Calculated properties

AM05 run on cubic CaH2 in Fm-3m, at 4.5 GPa finished: cell volume per atom = 12.0 Å3/atom [measured: CaH2 (Pnma) at ambient pressure: volume 12.23 Å³/atom (293 K, diffraction)]
GGA-PBE run on CdTe, ε_biax = +0.5% in the (110) plane finished: cell volume per atom = 36.6 Å3/atom [measured: unstrained CdTe (F-43m): volume 34.01 Å³/atom (diffraction)]
GGA-PBE run on bcc Fe finished: cell volume per atom = 11.4 Å3/atom [measured: volume 11.78 Å³/atom (298 K, diffraction)]
r²SCAN run on full-Heusler MnCo2Ge finished: cell volume per atom = 11.6 Å3/atom
MACE-MPA-0 (machine-learned potential) run on tetragonal Sr2RuSnO6 in I4/m, under uniaxial strain of +0.5% in the [001] direction finished: cell volume per atom = 13.3 Å3/atom
SevenNet-0 (machine-learned potential) run on Cu3Al in Pmmm finished: cell volume per atom = 12.5 Å3/atom
r²SCAN run on monoclinic Hf2ZrTiSi4 in Pm, ε_biax = +0.8% in the (010) plane finished: cell volume per atom = 16.8 Å3/atom
GGA-PBE run on wurtzite AlP finished: cell volume per atom = 20.9 Å3/atom
PBE+U run on monoclinic LiMn3Co2O8 in Cm finished: cell volume per atom = 10.6 Å3/atom
MACE-MPA-0 (machine-learned potential) run on orthorhombic Pb3HfNb2O9 in Cmmm, ε_biax = -1% in the (001) plane finished: cell volume per atom = 13.9 Å3/atom
MACE-MPA-0 (machine-learned potential) run on rhombohedral In3GaO6 in R3 finished: cell volume per atom = 12.3 Å3/atom
CHGNet 0.3.0 (machine-learned potential) run on L12 MgAg3 finished: cell volume per atom = 18.1 Å3/atom [measured: volume 17.34 Å³/atom (diffraction)]
SevenNet-0 (machine-learned potential) run on tetragonal GdVO4 in I41/amd, ε_biax = +1% in the (001) plane finished: cell volume per atom = 14.4 Å3/atom [measured: unstrained GdVO4 (I41/amd): volume 13.86 Å³/atom (293 K, diffraction)]
PET-OMat-S (machine-learned potential) run on trigonal In4P3Sb in P3m1 finished: cell volume per atom = 28.8 Å3/atom
GGA-PBE run on orthorhombic AlGaAsP in Pmm2, ε_biax = -2.4% in the (010) plane finished: cell volume per atom = 21.4 Å3/atom
r²SCAN run on orthorhombic Ir4CoCu4Al7 in Cmm2 (remark: doubtful) finished: cell volume per atom = 13.2 Å3/atom
DFT-LDA run on 1T-NbS2 in P-3m1 finished: cell volume per atom = 17.7 Å3/atom
MEAM (force field) run on tetragonal Mn2CoNi in P4/mmm (remark: doubtful: it relaxed to a cell whose proportions differ from the given one's by over 8%) finished: cell volume per atom = 11.5 Å3/atom
GGA-PBEsol run on rhombohedral LiMn3Fe2O8 in R3m, at 1.5 GPa finished: cell volume per atom = 9.4 Å3/atom
PET-OMat-S (machine-learned potential) run on tetragonal CdCoO3 in P4/mmm, at 4 GPa finished: cell volume per atom = 10.6 Å3/atom
PET-MAD-S 1.6 (machine-learned potential) run on wurtzite AlN in P63mc, +2.4% biaxial strain in the (0001) plane finished: cell volume per atom = 10.8 Å3/atom [measured: unstrained AlN (P63mc): volume 10.43 Å³/atom (diffraction)]
PET-OMat-S (machine-learned potential) run on collapsed tetragonal CaFe2As2 in I4/mmm, ε_biax = -1.6% in the (110) plane finished: cell volume per atom = 16.2 Å3/atom
GGA-PBE run on monoclinic Ge3Si3N8 in Pm, ε_biax = +0.75% in the (100) plane finished: cell volume per atom = 11.7 Å3/atom
PET-OMat-S (machine-learned potential) run on monoclinic Al5Co2MnPtAu in Pm finished: cell volume per atom = 13.4 Å3/atom
GGA-PBE run on orthorhombic NaLaHf2O6 in Amm2, initial space group Amm2 finished: cell volume per atom = 13.9 Å3/atom
GGA-PBEsol run on orthorhombic W3MoO12 in Pmm2, under uniaxial strain of -1.5% in the [010] direction finished: cell volume per atom = 13.8 Å3/atom
MACE-MPA-0 (machine-learned potential) run on InGaO3 in R3c, +1.5% uniaxial strain along [0001] finished: cell volume per atom = 11.5 Å3/atom [measured: unstrained InGaO3 (P63/mmc): volume 11.42 Å³/atom (diffraction)]
PET-MAD-S 1.6+D3(BJ) (machine-learned potential) run on tetragonal ZnSe in P4/nmm finished: cell volume per atom = 22.1 Å3/atom [measured: ZnSe (F-43m): volume 22.76 Å³/atom (diffraction)]
GGA-PBEsol run on MgCdZnO3 in P3m1, -1% biaxial strain in the (0001) plane finished: cell volume per atom = 10.5 Å3/atom
PET-MAD-S 1.6 (machine-learned potential) run on Ga5SbN4As2 in P3m1 finished: cell volume per atom = 15.4 Å3/atom
GGA-PBEsol run on rhombohedral SiGe in R-3m, under uniaxial strain of +2% in the [11-20] direction finished: cell volume per atom = 21.7 Å3/atom
PBE+D3(BJ) run on 2H β-GaSe finished: cell volume per atom = 24.5 Å3/atom [measured: volume 24.24 Å³/atom (diffraction)]